Simulation summary

With r2SCAN+rVV10, we obtain for MgKI3 [R-3c] a magnetic moment of 0.00 μB per atom.
With HSE06, we obtain for In2AsP3O12 [P6_3] a calculated least direct gap of 5.53 eV.
Measurements on BeLiP (P4/nmm) find a volume of 13.15 Å³/atom (diffraction). With r2SCAN+rVV10, we obtain for BeLiP [P4/nmm] a volume of 13.3 Å³ per atom.
Calculations on Ba3Ra3Sb2N2 [P-6m2] with r2SCAN+rVV10 yield a cooling rate of a hot electron by polar phonons of 2.323 eV/ps, a time between a hot electron's emissions of polar phonons of 9.9 fs, a mass of a hot electron of 0.505 mₑ, a cooling rate of a hot hole by polar phonons of 2.170 eV/ps, a time between a hot hole's emissions of polar phonons of 10.4 fs and a mass of a hot hole of 0.518 mₑ.
Measurements on InS (Pnnm) find a formation enthalpy of -33 kcal/mol (298 K). With r2SCAN+rVV10, we obtain for InS [C2/m] a formation energy of -0.70 eV per atom.
Calculations on HgCaCl4 [I4_1/a] with r2SCAN+rVV10 yield a formation energy of -1.80 eV per atom.
In experiments on SrGe3 (I4/mmm), the band gap is 0 eV (a metal, no gap). Calculations on SrGe3 [Pm-3m] with PBEsol yield a calculated band gap of 0.00 eV.
With r²SCAN, we obtain for ZnCu2Ti [Fm-3m] a magnetic moment of 0.00 μB per atom.
Calculations on InMg4Li [Cmmm] with r²SCAN yield a density of 2.81 g/cm³, an energy above competing phases of 22 meV/atom, a cohesive energy of 1.92 eV/atom and a states at Fermi level of 0.33 per eV per atom.
Calculations on Zr2HfN3 [R-3m] with phonons alone in PBEsol, at 300 K yield a mean free path of electrons at 300 K of 5.1 nm.
Calculations on Mo3HfN4 [P-3m1] with time-dependent LDA yield a main peak of electron energy loss by TDDFT of 26.9 eV.
With r2SCAN+U, we obtain for Fe2MnCoO6 [R3] a density of 5.40 g/cm³ and an energy above competing phases of 27 meV/atom.
With r²SCAN, we obtain for o'-phosphorus(V) oxide [Pnma] a magnetic moment of 0.00 μB per atom.
Calculations on Pt2KAs2 [C2/m] with r2SCAN+rVV10 yield a width of the hyperbolic range of photon energy of 0.65 eV, a chroma C* of 9, a lightness L* of 72, a redness a* of -4, a yellowness b* of 8 and a least plasma energy over polarisations of 1.13 eV.
With PBEsol, we obtain for HgBaSbH [P4/nmm] a ratio of the highest to the lowest resistivity by direction of 2.09, a phonon-limited resistivity at 300 K along the best direction of 90.25 μΩ cm, a resistivity at 300 K of a square wire 8 nm wide of 187.2 μΩ cm, a Drude lifetime of the electrons at 300 K of 15.1 fs, a plasma energy in PBEsol of 1.72 eV and a phonon-limited resistivity at 77 K by Ziman's formula of 23.72 μΩ cm.
Calculations on TiCa2GeO6 [P2_1/m] with r²SCAN yield a volume of 10.8 Å³ per atom.